Simulation summary

InVSe4 (Pmn21, No. 31) by PBE+D3(BJ) => lattice constant a 3.465 Å, lattice constant b 6.749 Å, lattice constant c 11.30 Å, density 6.054 g/cm³, mean distance to the nearest neighbour 2.512 Å, mean spacing of the layers 5.648 Å
PbSnSTe (R3m), (11-20) surface, 8.6 Å film by PBEsol => mean distance to the nearest neighbour 2.744 Å, distance between the film's outermost nuclei 6.628 Å, shortest distance between two atoms 2.624 Å
HfTiGe2Si2 (F222, No. 22) by PET-OMat-S (machine-learned potential) (remark: without LO-TO splitting) => highest zone-center phonon 315 cm⁻¹
AlGaP2 (P-4m2, No. 115) by PBE => highest zone-centre vibration of the computed cell 423.8 cm⁻¹, energy of mixing from AlP and GaP in the F-43m structure 2.082 meV/atom
GaBN2 (P3m1), (11-20) surface, 8.6 Å film by r2SCAN+rVV10 (remark: doubtful: it includes the strain energy of another functional's geometry) => surface energy 0.8 J/m²
Cd6Se3TeS2 (Cm, No. 8) by HSE06@PBE => calculated band gap 1.5 eV
(11-20)-oriented Ga3In2Sb5 surface (R3m, No. 160), 4.4 Å film by LDA => electron affinity 3.9 eV
MgZnO2 (Cmmm, No. 65) by r2SCAN => calculated band gap 2.6 eV; vs measured: Mg0.5Zn0.5O (alloy): band gap = 4.5 eV (film, metastable solid solution)
(010)-oriented TiSi surface (Cmmm, No. 65), 12.6 Å film by WC => calculated band gap 0.0 eV; vs measured: bulk TiSi (Pnma): band gap = 0 eV (metallic, no gap)
TiCo2Be (Fm-3m), (110) surface, 3.9 Å film by r2SCAN => work function 4.3 eV
CoMn (Pm-3m), (110) surface, 4.0 Å film by PBE => work function 4.6 eV
GaAlSbAs (I212121, No. 24) by PET-MAD-S 1.6 (machine-learned potential) => volume 26 Å³ per atom
Ir3Pd (Pm-3m, No. 221) by MACE-MPA-0 (machine-learned potential) => formation energy 0.2 eV per atom
K2Na2Pb2P3N (Fmm2, No. 42) by PBE => density 3.631 g/cm³, mean distance to the nearest neighbour 2.627 Å, lattice constant a 8.705 Å, lattice constant b 9.104 Å, lattice constant c 14.90 Å, mean distance from N to its 4 nearest neighbours 2.399 Å
Ta4CoNi (I422, No. 97) by EAM (force field) => energy of mixing from Ta2Co and Ta2Ni in the I4/mcm structure 0.620 meV/atom
Th3Co3SnPb2 (Amm2, No. 38) by AM05 => density of states within about 0.4 eV of the Fermi level 0.543 states/eV per atom
(100)-oriented Al2O3 surface (Pbcn, No. 60), 14.2 Å film by r2SCAN => ionization energy 6.4 eV
(11-20)-oriented Cr2SbTe surface (P-6m2, No. 187), 6.0 Å film by HSEsol (remark: doubtful: this k-mesh is coarse for a metal) => work function 4.7 eV
Ge3Si7 (R3m, No. 160), substitutional arsenic on the germanium site (As_Ge) (site 2 of 3), 1 in 9 by PBE => substitution energy 0.5 eV
TiNbCN (I-4m2, No. 119) by PBEsol => lattice constant a 4.340 Å, lattice constant c 8.698 Å
Ti4NbN5 (I4/m, No. 87) by PBE => density of states within about 0.2 eV of the Fermi level 0.395 states/eV per atom
Sr2AsH (P4/mmm, No. 123), neutral vacancy on the arsenic sublattice (V_As), 32-atom cell by PBEsol => density of states within about 0.4 eV of the Fermi level 0.149 states/eV per atom
Ta2TiC3 (P-3m1), P substituting for C (next to 3 Ta and 3 Ti), 1 in 12 by PBEsol => lattice constant a 3.152 Å, lattice constant c 7.676 Å, mean distance from the doped site to its 6 nearest neighbours 2.360 Å, change in volume per atom 3.704 %
ScNbO4 (Pmn21), (100) surface, 6.8 Å film by PBEsol => surface energy 1.1 J/m²
(100)-oriented matlockite-type SrFCl surface (P4/nmm, No. 129), 8.3 Å film by vdW-DF2 => calculated band gap 5.3 eV
KSbS2 (C2/c, No. 15) by PBE => formation energy -0.7 eV per atom
(10-10)-oriented wurtzite ZnO surface (P63mc, No. 186), 11.2 Å film by LDA => ionization energy 6.1 eV; vs measured: ionisation energy = 7.82 eV ((10-10) face)
(11-20)-oriented InGaP2 surface (P3m1, No. 156), 8.1 Å film by PBEsol (remark: doubtful: it includes the strain energy of another functional's geometry) => surface energy 0.6 J/m²
TaWMo (P3m1), (11-20) surface, 4.5 Å film by rev-vdW-DF2 (remark: doubtful: it includes the strain energy of another functional's geometry) => surface energy 3.2 J/m²
TaSiAs (P4/nmm, No. 129), neutral tantalum on the arsenic site (Ta_As), 24-atom cell, from the pure elements by optB88-vdW (remark: doubtful: it includes the strain energy of another functional's geometry) => formation energy 3.1 eV
(100)-oriented tetragonal ZrOS surface (P4/nmm, No. 129), 19.9 Å film by PET-OMat-S (machine-learned potential) => surface energy 0.8 J/m²
InGaSSe (R3m), sheet, 3 layers by HSE06@PBE (remark: doubtful) => electron affinity 3.8 eV